Computed values

B2 RhGa (Pm-3m) was studied in PET-OMATPES (a learned potential that was trained on r²SCAN), at its own relaxed structure and not DFT's, where its heat of formation equals -0.7 eV per atom. When it is measured, the formation enthalpy is -146 kJ/mol (give or take 0.024, by direct synthesis calorimetry).